## tetragonal Ce2CoO4 in I4/mmm, no. 139
DFT (PBE) results
V/N: 12.8 A^3/atom

## cesium silver antimony chloride double perovskite, -1% biaxial strain in the (110) plane
DFT-LDA results
remark: doubtful
CBM effective mass: 0.34 m₀

## tetragonal BaIn2 in P4/nmm, no. 129, -4.5% uniaxial strain along [110], other dimensions held
r2SCAN meta-GGA results
remark: without LO-TO splitting
highest-frequency Γ mode without LO–TO splitting: 139 cm^-1

## tetragonal SrMn2BiO6 in I4mm, no. 107, -3.6% uniaxial strain along [100]
r2SCAN meta-GGA results
computed energy gap: 0.00 eV

## MoP in P-6m2, at 3 GPa
DFT (PBEsol) results
V/N: 14.0 A^3/atom
measured: MoP (P-6m2) at ambient pressure: volume 14.35 Å³/atom (diffraction)

## GeZr3O8 in Pmmm
DFT (PBEsol) results
remark: doubtful
hole eff. mass (directional harmonic avg.): 1.022 m₀

## monoclinic ordered AlP0.75As0.25 in Pm, no. 6, -0.75% biaxial strain in the (100) plane
PET-OMAD-S+D3(BJ) (machine-learned potential) results
strain energy per atom: 1.118 meV atom⁻¹
average in-plane stress (tensile positive): -1.168 GPa

## hexagonal Mg2CrB6 in P6/mmm, no. 191
WC results
remark: doubtful
density of electronic states g(E) within roughly 0.2 eV on either side of the Fermi level: 0.388 states/eV per atom

## tetragonal Mo2CuNiAl8 in P4/mmm, no. 123, -3.6% biaxial strain in the (100) plane
r2SCAN meta-GGA results
density of electronic states g(E) within roughly 0.4 eV on either side of the Fermi level: 0.197 states/eV per atom
strain energy per atom: 31.58 meV atom⁻¹
average in-plane stress (tensile positive): -8.369 GPa

## tetragonal SrRu2As2 in I4/mmm, no. 139
DFT (PBE) results
mass per unit volume: 7.268 g/cm³
average nearest-neighbor distance: 2.625 Å
lattice parameter along the a axis: 4.207 Å
mean distance between the ruthenium site and the 4 closest atoms: 2.436 Å
measured: a = 4.171, c = 11.184 Å (ThCr2Si2-type tetragonal, powder XRD)

## trigonal Co2NiSi6 in P-3m1, no. 164
SevenNet-0 (machine-learned potential) results
remark: without LO-TO splitting
highest-frequency Γ mode without LO–TO splitting: 383 cm^-1

## Al4TeSe2S, 2D sheet, +1.5% biaxial strain in its plane
DFT-LDA results
average nearest-neighbor distance: 2.427 Å
distance between the outermost atomic planes: 5.074 Å
minimum distance from Te to its nearest neighbors: 2.626 Å
first-shell Te bond distance (max.): 2.652 Å

## tetragonal Sr2ZrPbO6 in P4/mmm, no. 123
DFT (PBE) results
computed minimum vertical band gap: 2.022 eV

## Pb2ZrTiO6 in Amm2
revTPSS results
remark: doubtful: it includes the strain energy of another functional's geometry
enthalpy of formation: -2.42 eV/atom

## trigonal NbCrGe in P3m1, no. 156
r2SCAN meta-GGA results
density of electronic states g(E) within roughly 0.2 eV on either side of the Fermi level: 0.617 states/eV per atom
average v_F: 3.797 10⁵ m/s

## orthorhombic ordered Ge0.25Sn0.75O in Pmm2, no. 25, at 4.5 GPa
r2SCAN meta-GGA results
density of electronic states g(E) within roughly 0.2 eV on either side of the Fermi level: 0.046 states/eV per atom